DFT results

[DFT (PBE)] Fe-Rh-Co compound Fe2RhCo (Cmmm) (remark: doubtful: it includes the strain energy of another functional's geometry): formation energy per atom = -0.1 eV per atom
[PET-OMat-S (machine-learned potential)] ZrTa3Ge4 (Pmm2) (remark: doubtful: it relaxed to a cell whose proportions differ from the given one's by over 8%): formation energy per atom = -0.2 eV per atom
[r2SCAN meta-GGA] silver chromium oxide Ag2CrO4 (Cmcm): formation energy per atom = -1.1 eV per atom [expt.: Ag2CrO4 (Pnma): formation enthalpy = -712 kJ/mol, or -1.05 eV/atom (298 K)]
[DFT (PBE)] sodium lithium bismuth oxide NaLiBi2O6 (R3) (remark: doubtful: it includes the strain energy of another functional's geometry): formation energy per atom = -1.1 eV per atom
[PBE+D3(BJ)] tin oxide SnO2 (I-42d): formation energy per atom = -1.3 eV per atom [expt.: SnO2 (rutile, P42/mnm): formation enthalpy = -138.8 kcal/mol]
[MACE-MPA-0 (machine-learned potential)] hafnium titanium oxide HfTiO4 (Pmn2_1): formation energy per atom = -3.4 eV per atom [expt.: HfTiO4 (orthorhombic alpha-PbO2 type, disordered, Pbcn): formation enthalpy = -3.513 eV/atom (powder, 298 K, oxide-melt solution calorimetry with tabulated oxide enthalpies)]
[DFT (PBE)] Li8SiO6 (P63cm) (remark: doubtful: it includes the strain energy of another functional's geometry): formation energy per atom = -2.1 eV per atom
[DFT (PBE)] Au4PbGeP4 (Amm2): formation energy per atom = -0.1 eV per atom